Computed values

Task: estimate the r2SCAN meta-GGA result for Ag5HgSn2 in Pm.
Answer: unit cell dimension a 5.368 Å, lattice parameter b 4.812 Å and cell length c 6.096 Å

Task: estimate the DFT (PBE) result for Ca₂O₆PbSn in #12.
Answer: E_form -1.96 eV/atom

Task: estimate the DFT (PBEsol) result for O substituting for N in ScIn3N4 in P-43m (1 in 16).
Answer: substitution energy -2.60 eV

Task: estimate the DFT (PBEsol) result for Al₃CoNi₂ (110) in #123 (8.0 Å film).
Answer: DOS within ~0.2 eV of EF 0.647 states/eV per atom

Q: What does r2SCAN meta-GGA give for a neutral vacancy on the Ta sublattice in 2Ha-tantalum diselenide (24-atom cell) (remark: doubtful)?
A: The DOS within ~0.4 eV of EF is 0.524 states/eV per atom.

Task: estimate the DFT-LDA result for a thin film exposing the (100) face of TaW (about 8 Å thick).
Answer: theoretical energy band gap 0.00 eV

Q: What does HSE06 hybrid DFT give for alpha-cristobalite-like carbon dioxide (001) (9.9 Å film)?
A: The E_vac − E_VBM is 10.57 eV.

Task: estimate the PET-OMat-S+D3(BJ) (machine-learned potential) result for BiI₆Sb in #148.
Answer: B0 11 GPa

Task: estimate the DFT (PBE) result for a 2D sheet of Ga₂SeTe (remark: doubtful).
Answer: E_vac − E_VBM 5.45 eV

Q: What does PET-MAD-S 1.6 (machine-learned potential) give for the (11-20) surface of HfZrTi2N4 in R-3m (6.3 Å film)?
A: The E_surf is 2.96 J/m^2.

Q: What does DFT (PBEsol) give for the (001) face of titanium dioxide(B) (18.8 Å film)?
A: The theoretical energy band gap is 2.57 eV.
As measured, TiO2 (TiO2 (B), C2/m) has a band gap of 3.0 eV (n-type).

Q: What does WC give for MoW (010) in #65 (6.7 Å film)?
A: The work function Φ is 5.07 eV.

Task: estimate the DFT (PBE) result for the (010) surface of CuGaSSe in Cc (7.7 Å film).
Answer: conduction band minimum below the vacuum level 3.98 eV

Task: estimate the optB86b-vdW result for a neutral Mg interstitial in Cd3MgSe4 in R-3m (32-atom cell, from the pure elements) (remark: doubtful: it includes the strain energy of another functional's geometry).
Answer: E_f -0.04 eV

Q: What does PW91 give for a 2D sheet of MnPSe₃ (manganese phosphorus triselenide) (remark: not the ground state)?
A: The theoretical energy band gap is 0.00 eV.

Task: estimate the DFT (PBE) result for C₂SiTa in #156.
Answer: DOS within ~0.4 eV of EF 0.405 states/eV per atom

Task: estimate the r2SCAN meta-GGA result for WCr2P3 in P-6m2.
Answer: average volume per atom 12.9 Å3/atom

Q: What does rev-vdW-DF2 give for a sheet of CrTaTe4 in Pmn21 (1 layer)?
A: The total magnetic moment per atom is 0.45 Bohr magnetons per atom.

Q: What does DFT (PBEsol) give for MnSi₂Ti (100) in #31 (7.5 Å film)?
A: The DOS within ~0.2 eV of EF is 0.770 states/eV per atom, the spin polarization near the Fermi level is -19.73 % and the maximum local spin moment is 1.866 Bohr magnetons.

Q: What does DFT-LDA give for a 2D sheet of rhombohedral boron nitride (2 layers) (remark: doubtful)?
A: The E_vac − E_VBM is 6.14 eV.

Task: estimate the DFT (PBE) result for C₂SiW in #186.
Answer: DOS within ~0.4 eV of EF 0.398 states/eV per atom

Q: What does DFT (PBEsol) give for Bi₃Pd₂Ru in #167?
A: The calculated density is 12.12 g/cm^3, the mean nearest-neighbor separation is 2.752 Å, the unit cell dimension a is 7.282 Å, the cell length c is 16.84 Å and the average nearest-neighbor distance around Ru (CN = 8) is 2.794 Å.

Q: What does DFT (PBE) give for a Bi dopant on a Se site in BaI₂Li₄Se₂ in #123 (1 in 8)?
A: The substitution energy is 3.34 eV.

Task: estimate the HSEsol result for orthorhombic barium hydride (001) (7.8 Å film).
Answer: E_vac − E_VBM 4.35 eV

Q: What does vdW-DF-C09 give for a N dopant on a C site in NbC (niobium monocarbide) in #139 (under +1.6% of biaxial strain in the (001) plane, 1 in 16)?
A: The DOS within ~0.4 eV of EF is 0.367 states/eV per atom.

Q: What does DFT (PBEsol) give for a Br dopant on a S site (site 2 of 3) in wurtzite-stannite copper cadmium germanium sulfide in #31 (12.5% Br)?
A: The unit cell dimension a is 7.672 Å, the lattice parameter b is 6.606 Å, the cell length c is 6.423 Å, the mean distance between the dopant and its 4 nearest neighbours is 2.686 Å and the per-atom volume change ΔV/V0 is 5.167 %.

Task: estimate the GFN1-xTB (tight binding) result for SnGeCSi5 in Amm2 (remark: doubtful: it relaxed to a cell whose proportions differ from the given one's by over 8%).
Answer: DOS within ~0.4 eV of EF 0.251 states/eV per atom, ω_max(Γ) of the simulation cell 471.6 cm-1 and ΔH_mix relative to SnGe₂Si₅ (Amm2) and SnC₂Si₅ (Amm2) 86.56 meV atom⁻¹

Q: What does DFT (PBE) give for a neutral vacancy on the Si sublattice in beta-cristobalite silica in #122 (under +1% of biaxial strain in the (001) plane, 24-atom cell, O-rich)?
A: The E_f is 7.64 eV.

Q: What does HSE06@PBE give for the (11-20) surface of Mg2SSe in R3m (8.3 Å film)?
A: The E_vac − E_VBM is 6.93 eV.

Task: estimate the DFT (PBE) result for AuITe₂ in #51.
Answer: unit cell dimension a 12.97 Å, lattice parameter b 4.134 Å, cell length c 4.820 Å, calculated density 7.441 g/cm^3, mean nearest-neighbor separation 2.911 Å and average nearest-neighbor distance around Te (CN = 3) 2.762 Å
Experiment gives AuITe2 (Pmma) a = 12.579, b = 4.056, c = 4.741 Å (diffraction, on the paper's own axes).

Q: What does PET-OMat-S+D3(BJ) (machine-learned potential) give for AsGaP₂ in #8?
A: The E_form is -0.02 eV/atom.

Q: What does DFT (PBE) give for beta-silicon nitride?
A: The E_form is -1.09 eV/atom.
In the lab, Si3N4 (P63/m) shows a formation enthalpy of -828 kJ/mol (powder, 298.15 K, fluorine combustion calorimetry).